Na2AgBi (Cmcm) by HSE06 => V/N 27.8 A^3/atom
ZrTi2N3 (P4/mmm) by r2SCAN => V/N 10.5 A^3/atom
Al3Ga2NPAs3 (Cm) by r²SCAN+D3(BJ)-ATM => V/N 19.3 A^3/atom
WRu4Al3 (I4/mmm) by PBEsol => V/N 13.5 A^3/atom
SnPtS2Te2 (P2/m), uniaxial strain ∥ [100]: -1.2% by optB88-vdW => V/N 26.3 A^3/atom
Pb2Sn2Se2TeS (Cm) by r²SCAN0 => V/N 29.5 A^3/atom
Hf3TiO8 (C2/m) by PET-OMAD-S (machine-learned potential) => V/N 11.8 A^3/atom
In3GaN4 (I-42m), (001) in-plane biaxial strain of +3% by PET-MAD-S 1.6 (machine-learned potential) => V/N 14.7 A^3/atom
NaLiBe2P2 (P-3m1) by optB86b-vdW => V/N 15.4 A^3/atom
L10 NbIr, uniaxial strain ∥ [100]: -0.5% by OFR2 => V/N 15.6 A^3/atom [experiment: unstrained NbIr (P4/mmm): volume = 15.66 Å³/atom (diffraction)]
SrCaPd2Zn (Imm2) by MS-PBEl => V/N 23.1 A^3/atom
Zn3S2Se (R3m), +4.5% biaxial strain in the (0001) plane by PBEsol+U => V/N 21.0 A^3/atom
Ag3TaS3Se (R3m) by r2SCAN => V/N 28.6 A^3/atom
Ca2AlTaO6 (Fm-3m) by HSE06 => V/N 11.3 A^3/atom
In5NSb4 (I-4) by HSE06 => V/N 29.8 A^3/atom
Ge2Si (P3m1), (0001) in-plane biaxial strain of -2.25% by r2SCAN => V/N 21.0 A^3/atom
Sr2SiGeO6 (Fm-3m) by MACE-MPA-0 (machine-learned potential) => V/N 10.7 A^3/atom
Zr2TeSe (Imma) by HISS => V/N 24.7 A^3/atom
indium(II) sulfide (Pnnm), (010) in-plane biaxial strain of -4.5% by PBEsol (remark: doubtful: it relaxed to a cell whose proportions differ from the given one's by over 8%) => V/N 21.7 A^3/atom [experiment: unstrained InS (Pnnm): volume = 23.29 Å³/atom (diffraction)]
Mg4Cl3FAt4 (I-42m) by PET-MAD-S 1.6+D3(BJ) (machine-learned potential) => V/N 27.4 A^3/atom
GaAlN2 (Pmc21), -1% biaxial strain in the (001) plane by HSE06 => V/N 10.7 A^3/atom
Cs2Rb2OAt2 (I4/mmm) by PBE0 => V/N 46.0 A^3/atom
wurtz-kesterite Ag2ZnSiS4, uniaxial strain ∥ [001]: -1% by MACE-MPA-0 (machine-learned potential) => V/N 21.4 A^3/atom
AuGaSeTe (Cc) by HISS => V/N 26.8 A^3/atom
BaSrPdGa (R3m), under an applied pressure of 6 GPa by vdW-DF => V/N 26.2 A^3/atom
LaCu2P2 (P-3m1) by r2SCAN => V/N 18.4 A^3/atom
In4GeS3 (I4/mmm), -1% uniaxial strain along [100] by r2SCAN => V/N 22.0 A^3/atom
Sr2MgNSb (P4/mmm) by PET-OMAD-S (machine-learned potential) => V/N 23.5 A^3/atom
CsK3H4 (I4/mmm), at 3 GPa by PBEsol => V/N 20.8 A^3/atom
Ti2WIn (P4/mmm) by AM05 => V/N 17.1 A^3/atom
dilithium peroxide (P-62m), under an applied pressure of 6 GPa by AM05 => V/N 7.8 A^3/atom [experiment: LiO (P63/mmc) at ambient pressure: volume = 8.47 Å³/atom (diffraction)]
Ca2HgGe (Fm-3m) by PBEsol => V/N 24.4 A^3/atom